DFT results

TiMnSi2 in No. 31 was studied in DFT-PBEsol, where its density of states within about 0.2 eV of the Fermi level equals 0.550 states/eV per atom, its spin polarisation near the Fermi level equals 45.94 % and its largest spin moment on one atom equals 0.956 μB.
Li2TaNbO6 in R3 (+2.25% biaxial strain in the (0001) plane) was studied in HSE06@PBE, where its calculated band gap equals 5.4 eV.
Within DFT (LDA), Ti6GaSb in No. 187 (at a pressure of 7.5 GPa) is found to have a density of states within about 0.2 eV of the Fermi level of 0.987 states/eV per atom.
Within revPBE, SiC in No. 194 is found to have a density of states within about 0.2 eV of the Fermi level of 0.117 states/eV per atom.
Within DFT-r2SCAN, HfZrTi2O8 in No. 21 (-3% [010] uniaxial strain) (remark: doubtful) is found to have a hole mass (harmonic mean over directions) of 2.219 m_e.
In experiments on CaSnO3 (R-3) at ambient pressure, the volume is 13.29 Å³/atom (diffraction). Within PET-OMat-S+D3(BJ) (machine-learned potential), ilmenite-type CaSnO3 (at a pressure of 3 GPa) is found to have a volume of 13 Å³ per atom.
BiSbSe3 in R3m (+0.5% biaxial strain in the (0001) plane) was studied in revTPSS, where its calculated band gap equals 0.0 eV.
ZrTaSiGe in No. 47 (at a pressure of 8 GPa) was studied in DFT-PBE, where its longest distance from Si to its first shell of neighbours equals 2.670 Å and its change in volume equals -5.200 %.
SnGeSi2O8 in Pmmm (+1.6% uniaxial strain along [010]) was studied in rSCAN, where its hole mass (harmonic mean over directions) equals 1.463 m_e, its energy relative to the unstrained cell equals 3.417 meV/atom and its uniaxial stress, positive in tension equals 7.738 GPa.
fluorite-type PtSn2 was studied in DFT-r2SCAN, where its elastic constant C44 equals 24.43 GPa, its Poisson's ratio (Hill average) equals 0.379 and its longitudinal speed of sound in a polycrystal equals 3.671 km/s.
Within PET-MAD-S 1.6 (machine-learned potential), a sheet of PdTaNbS6 (+6% uniaxial strain along a shortest lattice vector) is found to have an energy relative to the unstrained cell of 33.88 meV/atom and a uniaxial stress, positive in tension of 5.445 N/m.
CsLiSnN2 in No. 115 (+0.5% biaxial strain parallel to (001)) was studied in PBEsol+D3(BJ), where its mean electron effective mass equals 0.21 electron masses.